formula; space group; system; lab value; method; result
bismuth oxysulphide; I4/mmm; -; -; HSEsol; theoretical smallest direct gap 2.282 eV
Al2 Co1 Ni1; Cmmm; biaxially strained by -0.5% in the (001) plane; -; PBEsol; "density of states within about 0.2 eV of the Fermi level 0.653 states/eV per atom; energy relative to the unstrained cell 0.494 meV/atom; mean in-plane stress, positive in tension -1.092 GPa"
1T-SnSSe; -; P3m1-type order, 50% pairs of dissimilar atoms; -; rev-vdW-DF2; volume 24.6 Å³/atom
ordered Ta₀.₅Nb₀.₅P; Cm; biaxially strained by +0.8% in the (010) plane; -; PET-OMat-S (machine-learned potential); volume 16.2 Å³/atom
Al1 As3 Ga2; P3m1; -; -; PET-MAD-S 1.6 (machine-learned potential); volume 22.8 Å³/atom
Al1 N3 Sc2; C2/c; biaxially strained by +1.5% in the (100) plane; -; PBEsol; "energy relative to the unstrained cell 6.864 meV/atom; mean in-plane stress, positive in tension 7.441 GPa"
MnCoPtNi; Pmmm; +3% biaxial strain in the (001) plane; -; LDA; "density of states within about 0.2 eV of the Fermi level 1.228 states/eV per atom; mean Fermi velocity 2.512 10⁵ m/s; spin polarisation near the Fermi level 28.85 %; largest spin moment on one atom 2.670 μB"
As2 Ga3 P1; Imm2; uniaxial [001] strain of -0.75%; -; PBE; "lattice constant a 4.014 Å; lattice constant b 12.04 Å; lattice constant c 5.619 Å; density 4.769 g/cm³; mean distance to the nearest neighbour 2.419 Å; shortest distance from As to its first shell of neighbours 2.471 Å"
niobium(IV) oxide; I4₁/amd; -; NbO2 (I41/a): volume = 11.68 Å³/atom (diffraction); PBEsol; volume 11.6 Å³/atom
orthorhombic silicon(IV) sulfide; -; biaxially strained by +2.4% in the (001) plane; -; r2SCAN+D4; mean electron mass 0.88 m_e
Cs2 F6 Fe1 Na1; Fm-3m; -; -; mBJ; largest spin moment on one atom 4.272 μB
rhombohedral barium metatitanate; R3m; biaxially strained by -1.6% in the (10-10) plane; "unstrained BaTiO3 (R3m): a = 5.655, c = 6.955 Å (diffraction); unstrained BaTiO3 (tetragonal, P4mm): density = 6.02 g/cm³ (calculated from crystal structure)"; PBE; "lattice constant c 6.985 Å; density 5.819 g/cm³; mean distance to the nearest neighbour 2.059 Å; shortest distance from O to its first shell of neighbours 1.836 Å; longest distance from O to its first shell of neighbours 1.922 Å; strain normal to the (10-10) plane 1.546 %"
ordered Sc₀.₅In₀.₅N; Pm; -; -; PET-MAD-S 1.6 (machine-learned potential); bulk modulus 197 GPa
CdZn3S3Se; P3m1; +4.5% biaxial strain in the (0001) plane; -; Stillinger-Weber (force field); lowest optical phonon at the zone centre (negative if imaginary) 60.67 cm⁻¹
Cu4 Pb2 Zr3; P-62m; -; -; PBEsol; volume 17.9 Å³/atom
Bi1 Cl1 Sb1; Cm; -; -; PET-OMAD-S+D3(BJ) (machine-learned potential); volume 27.8 Å³/atom